1. Na₄Cd₂CS₂ [P4/mmm]: DFT-r2SCAN calculated band gap 0.0 eV
2. TiNbAlC [P-3m1], P-3m1 site ordering, fraction of unlike pairs = 17%: DFT-r2SCAN calculated band gap 0.0 eV
3. CaI2 [Pnnm], +0.8% uniaxial strain along [010]: DFT-PBEsol calculated band gap 3.3 eV; vs experimental value: unstrained CaI2 (P-3m1): band gap = 6.0 eV
4. BaSrHf2O6 [P4/mmm], -1% uniaxial strain along [110]: DFT-r2SCAN calculated band gap 4.2 eV
5. scandium monotelluride [P6₃mc]: DFT-r2SCAN calculated band gap 0.0 eV
6. ScIn2GaO6 [R3], +0.75% biaxial strain in the (0001) plane: DFT-PBEsol calculated band gap 2.2 eV
7. GaAlN₂ [P3m1], (10-10)-plane biaxial strain: +1%: HSE06@PBE calculated band gap 3.7 eV
8. InGa₃Se₂S₂ [P3m1], (0001)-plane biaxial strain: -0.75%: PBE0 calculated band gap 2.7 eV
9. Ga2Al4N3Sb3 [P3m1], at 1.5 GPa: r²SCAN+rVV10 calculated band gap 0.0 eV
10. Ga₂Al₂P₃As [Pm], (100)-plane biaxial strain: +1.2%: HSE06@PBE calculated band gap 2.0 eV
11. tungsten disulfide [P6₃/mmc], (0001)-plane biaxial strain: +1%: vdW-DF-cx calculated band gap 0.9 eV; vs experimental value: unstrained WS2 (layer-type, P63/mmc): band gap = 1.35 eV
12. Pb₃ZrTi₂O₉ [Pmm2], (010)-plane biaxial strain: -4.5%: DFT-HSE06 calculated band gap 3.1 eV
13. GaSb₃Se₂Te₄ [Cm]: DFT-HSE06 calculated band gap 0.0 eV
14. MgZnO₂ [P3m1]: PBE0@PBE calculated band gap 3.9 eV; vs experimental value: Mg0.5Zn0.5O (alloy): band gap = 4.5 eV (film, metastable solid solution)
15. ZrMoN₂ [P-3m1]: PBEsol+SOC calculated band gap 0.0 eV
16. γ-silicon nitride [Fd-3m]: GFN1-xTB (tight binding) calculated band gap 4.5 eV; vs experimental value: band gap = 5.05 eV
17. Cd₂HgS₃ [P3m1]: PBEsol0 calculated band gap 1.6 eV
18. PtPF [P3m1], at 2 GPa: GW (G0W0 from PBE) calculated band gap 1.0 eV
19. TlGaPAs [Pmm2]: HSE03 calculated band gap 0.0 eV
20. InCl [Cmcm], +2.4% uniaxial strain along [010], other dimensions held: HSE06@PBE calculated band gap 1.4 eV
21. wurtzite gallium arsenide [P6₃mc], external pressure of 2 GPa: PBE0 calculated band gap 1.7 eV; vs experimental value: GaAs (F-43m) at ambient pressure: band gap = 1.37 eV (surface-barrier photoresponse)
22. Sn₃SSe₅ [R3], +1.5% equibiaxial strain in (0001), other strain components zero: HSE06@PBE calculated band gap 1.1 eV; vs experimental value: unstrained Sn3SSe5 (alloy, P-3m1): optical gap = 1.41 eV (300 K, piezoreflectance)
23. Ga₃AlN₄ [P3m1]: PBE0@PBE calculated band gap 4.3 eV; vs experimental value: Ga3AlN4 (alloy, P63mc): band gap = 3.95 eV (film, 106 nm, 300 K, spectroscopic ellipsometry)
24. BaSrZrHfO₆ [Pmmm]: PBE0@PBE calculated band gap 6.0 eV